Simulation summary

formula	space group	case	method	remark	result	measured
tetragonal LuSc$_3$S$_4$F$_4$	I4mm, no. 107	(110) plane strained biaxially by +2.25%, remaining dimensions unchanged	PBEsol	doubtful	mean electronic relative permittivity 7.981; long-wavelength refractive index (mean over directions) 2.825	-
tetragonal ZrZn$_2$Sb	I-4m2, no. 119	-	MACE-MPA-0 (machine-learned potential)	without LO-TO splitting	top optical phonon 189 cm-1	-
orthorhombic CaZn$_2$Al$_2$	Fmmm, no. 69	-	SOGGA	-	volume 18.6 Å³/atom	-
orthorhombic Zn$_3$HgSSe$_2$Te	Pmm2, no. 25	-	PBE0	doubtful: it includes the strain energy of another functional's geometry	energy of mixing from Hg4SSe2Te and Zn4SSe2Te in the Pmm2 structure 10.98 meV/atom	-
tetragonal GaAl$_2$PAs$_2$	I-4m2, no. 119	-	PBEsol	without LO-TO splitting	top optical phonon 414 cm-1	-
rhombohedral KNO$_3$	R32, no. 155	-	PET-MAD-S 1.6 (machine-learned potential)	-	volume 17.1 Å³/atom	KNO3 (R3m): volume = 15.92 Å³/atom (diffraction)
tetragonal Cd$_2$Zn$_3$Te$_5$	I-4m2, no. 119	-	r²SCAN+rVV10	doubtful: it includes the strain energy of another functional's geometry	energy of formation -0.51 eV/atom	-
tetragonal Li$_2$UO$_4$	I4/mmm, no. 139	-	PBEsol	-	volume 13.8 Å³/atom	Li2UO4 (Pnma): volume = 11.73 Å³/atom (diffraction)
rhombohedral SrMgS$_2$O$_8$	R-3, no. 148	ε$_{biax}$ = +3% in the (0001) plane	PBEsol	-	theoretical band gap 5.88 eV	-
rhombohedral Pt$_6$Te$_3$Se	R3, no. 146	-	HSE06	doubtful	density of states within about 0.2 eV of the Fermi level 0.249 states/eV per atom	-
B2 VRu	Pm-3m	-	MS1	-	volume 13.4 Å³/atom	volume = 13.37 Å³/atom (diffraction)
orthorhombic CsAuZnSe$_2$	Cmme, no. 67	-	HLE17	-	mean electron mass 0.38 m_e	-